1. La$_2$GeSiO$_7$ (space group Cm, monoclinic): DFT (PBE) lattice constant a 7.381 Å, lattice constant b 9.642 Å, lattice constant c 4.928 Å, density 4.739 g/cm³, mean distance to the nearest neighbour 1.826 Å, β of the conventional cell 101.4 °
2. rhombohedral germanium monoselenide: DFT (PBE) volume 23.8 Å³ per atom [measured: GeSe (Pnma): volume = 22.91 Å³/atom (diffraction)]
3. potassium arsenite (space group R-3m, rhombohedral): DFT (PBE) density 4.113 g/cm³, mean distance to the nearest neighbour 2.361 Å, lattice constant a 3.324 Å, lattice constant c 18.48 Å, mean distance from the As site to its 6 nearest neighbours 2.243 Å
4. SnPt3S4Se4 (space group P2/m): DFT (PBE) (remark: doubtful: it includes the strain energy of another functional's geometry) energy of formation -0.35 eV per atom
5. ordered CoGe$_{0.25}$Si$_{0.75}$ (space group R3, rhombohedral), +1% biaxial strain in the (10-10) plane: GFN1-xTB (tight binding) energy relative to the unstrained cell 1.995 meV/atom, mean in-plane stress, positive in tension 2.747 GPa
6. AlGa (space group P4/mmm), at 6 GPa: MACE-MPA-0 (machine-learned potential) volume 16.1 Å³ per atom
7. ordered Ba$_{0.25}$Ca$_{0.75}$ (space group Fm-3m, cubic): DFT (PBEsol) longitudinal speed of sound in a polycrystal 3.329 km/s, transverse speed of sound in a polycrystal 1.887 km/s, elastic Debye temperature 176.9 K
8. PbSnTe2 (space group Pmma), -1% biaxial strain in the (001) plane: WC (remark: doubtful) density of states within about 0.2 eV of the Fermi level 0.104 states/eV per atom
9. Ba2ScNbO6 (space group P4/mmm): DFT (PBE) density 5.858 g/cm³, mean distance to the nearest neighbour 2.190 Å, lattice constant a 4.146 Å, lattice constant c 8.386 Å, mean distance from the Sc site to its 6 nearest neighbours 2.129 Å
10. PtNi3Ge2Si2 (space group Pm), +1% uniaxial strain along [010]: DFT (PBEsol) volume 13.3 Å³ per atom
11. Ti$_4$NiMgO$_8$ (space group F-43m, cubic): rSCAN (remark: doubtful: it includes the strain energy of another functional's geometry) energy of formation -2.89 eV per atom
12. WMoS2Se2 (space group P-6m2), +3% biaxial strain in the (0001) plane: HSE06@PBE computed band gap 0.58 eV [measured: WMoS2Se2 (alloy, P63/mmc): optical gap = 1.74 eV (nanostructure, UV-Vis absorbance)]
13. ditungsten nitride (space group I4$_1$/amd, tetragonal): WC density of states within about 0.2 eV of the Fermi level 0.587 states/eV per atom
14. Si$_2$GeO$_6$ (space group C222, orthorhombic), +1.2% biaxial strain in the (100) plane: DFT (PBEsol) lattice constant a 5.111 Å, lattice constant b 9.192 Å, lattice constant c 5.763 Å, density 2.757 g/cm³, mean distance to the nearest neighbour 1.643 Å, shortest distance from O to its first shell of neighbours 1.625 Å
15. WSeTe (space group P-6m2, hexagonal), -0.5% biaxial strain in the (0001) plane: rev-vdW-DF2 lattice constant a 3.398 Å, lattice constant c 13.65 Å, density 9.500 g/cm³, mean distance to the nearest neighbour 2.641 Å, shortest distance from Se to its first shell of neighbours 2.566 Å, longest distance from Se to its first shell of neighbours 2.566 Å
16. IrTi$_7$Si$_8$ (space group Pm, monoclinic): MACE-MPA-0 (machine-learned potential) shear modulus (Hill average) 72.33 GPa, Young's modulus (Hill average) 186.0 GPa, Poisson's ratio (Hill average) 0.286, longitudinal speed of sound in a polycrystal 6.702 km/s, transverse speed of sound in a polycrystal 3.670 km/s, elastic Debye temperature 499.2 K
17. In2Ga2SSe3 (space group P3m1), at 1 GPa: GW (G0W0 from PBE) computed band gap 1.37 eV
18. MnFe2Pd4Pt5 (space group Pmm2), -1% uniaxial strain along [010]: DFT (PBEsol) volume 14.2 Å³ per atom
19. GaFeCs$_2$S$_4$ (space group C2, monoclinic), -1.5% biaxial strain in the (001) plane: DFT-LDA longest distance from S to its first shell of neighbours 2.266 Å, strain normal to the (001) plane 0.618 %
20. Pd$_2$PtFe$_9$ (space group P4/mmm, tetragonal): DFT (PBEsol) volume 12.5 Å³ per atom
21. cubic SrTiO3 (space group Pm-3m), -1% biaxial strain in the (001) plane: DFT (PBE) energy relative to the unstrained cell 2.850 meV/atom, mean in-plane stress, positive in tension -3.771 GPa
22. carbon (space group Fd-3m, cubic), +1% biaxial strain in the (111) plane: DFT (PBE) computed band gap 4.06 eV [measured: unstrained C (diamond II, Fd-3m): band gap = 5.47 eV]
23. CrFeO3 (space group R-3), +2.4% uniaxial strain along [0001]: WC largest spin moment on one atom 3.696 μB
24. SnTiSi$_2$O$_8$ (space group P3, trigonal), P3 order with 100% unlike pairs: DFT (PBE) volume 20.8 Å³ per atom
25. VNb$_2$CN$_2$ (space group P-3m1, trigonal): DFT (PBE) resistivity times mean free path, ρλ (mean over directions) 6.993 10⁻¹⁶ Ω m², resistivity times mean free path, ρλ (in the basal plane) 6.696 10⁻¹⁶ Ω m², resistivity times mean free path, ρλ (along c) 7.672 10⁻¹⁶ Ω m²
26. HfGeSi$_2$O$_8$ (space group P3m1, trigonal): revTPSS (remark: doubtful: it includes the strain energy of another functional's geometry) energy of formation -2.49 eV per atom
27. ZnSnTeSe (space group R3m, rhombohedral): hybrid DFT (HSE06) computed band gap 0.58 eV
28. ordered Si$_{0.5}$Ge$_{0.5}$ (space group P-6m2, hexagonal), +2.4% biaxial strain in the (10-10) plane, other dimensions held: DFT-LDA (remark: without LO-TO splitting) top optical phonon 472 cm⁻¹ [measured: Si0.5Ge0.5 (diamond-type random alloy, Fd-3m): highest zone-centre phonon = 490 cm⁻¹ (film, 300 K, Raman scattering)]
29. RbScV2O7 (space group P2/c): PBE+U lattice constant a 8.526 Å, lattice constant b 5.152 Å, lattice constant c 7.106 Å, β of the conventional cell 101.1 °
30. TaLuLa$_2$O$_7$ (space group Cmmm, orthorhombic): DFT (PBE) (remark: doubtful) hole mass (harmonic mean over directions) 1.409 m_e
31. Co5Pd3 (space group P-6m2), +0.5% uniaxial strain along [0001]: DFT (PBE) mean transverse strain -0.132 %
32. MnFe4Co2 (space group Fmm2): DFT-LDA density of states within about 0.2 eV of the Fermi level 1.130 states/eV per atom, spin polarisation near the Fermi level -11.69 %, largest spin moment on one atom 2.587 μB